Simulation summary

When FeLiTl2F6 in P-3m1, No. 164 is calculated with AM05, the volume per atom is 15.7 Å^3/atom.
When ordered Hf0.25Zr0.75S2 in P-4m2, No. 115 is calculated with PBE, the volume per atom is 20.7 Å^3/atom.
When ScAlN2 in I41/amd is calculated with PET-OMat-S (machine-learned potential), the volume per atom is 10.1 Å^3/atom.
We ran MACE-MPA-0 (machine-learned potential) on ZrSnS2 in R-3m, No. 166 (at 0.5 GPa) and found that its volume per atom is 22.5 Å^3/atom.
When InTe in C2/m is calculated with PBE+D3(BJ), the volume per atom is 30.5 Å^3/atom. In the lab, InTe (Fm-3m) shows a volume of 29.22 Å³/atom (diffraction).
When ordered Ba0.5Sr0.5TiO3 in P4/mmm, No. 123 (P4/mmm order with 67% unlike pairs) is calculated with PBEsol (remark: doubtful: the cells may differ in a second way, such as a distortion that only some of them made, so their differences needn't come from the stated change), the volume per atom is 12.2 Å^3/atom.
We ran PBE on InZnY in Imma, No. 74 (+3% uniaxial strain along [010]) and found that its volume per atom is 22.7 Å^3/atom.
When Ge2As2STe4 in Cm is calculated with SevenNet-l3i5 (machine-learned potential), the volume per atom is 27.9 Å^3/atom.
When InGaO3 in P63/mmc (+1.6% biaxial strain in the (0001) plane) is calculated with r²SCAN, the volume per atom is 11.7 Å^3/atom. As measured, unstrained InGaO3 (P63/mmc) has a volume of 11.42 Å³/atom (diffraction).
When LiGaO2 (lithium gallate) in P4/mmm, No. 123 (+1.6% uniaxial strain along [001]) is calculated with LDA, the volume per atom is 8.1 Å^3/atom. Experiment gives unstrained LiGaO2 (Pna21) a volume of 10.75 Å³/atom (diffraction).
We ran SevenNet-0 (machine-learned potential) on LuY3O6 in R3, No. 146 and found that its volume per atom is 14.6 Å^3/atom.
We ran PW91 on fluorite-type cobalt disilicide in Fm-3m, No. 225 and found that its volume per atom is 12.9 Å^3/atom. As measured, it has a volume of 12.87 Å³/atom (diffraction).
We ran PBE on antiperovskite ZnCo3N (spins alternating (111) planes) and found that its volume per atom is 10.3 Å^3/atom.
When AlIn2N2As in Pm, No. 6 is calculated with PET-OMat-S (machine-learned potential), the volume per atom is 17.6 Å^3/atom.
When CuBr in Fm-3m is calculated with revPBE+D3(BJ), the volume per atom is 18.3 Å^3/atom. In the lab, CuBr (F-43m) shows a volume of 23.09 Å³/atom (diffraction).
We ran PBE+D4 on Ga2NP in P3m1, No. 156 and found that its volume per atom is 15.5 Å^3/atom.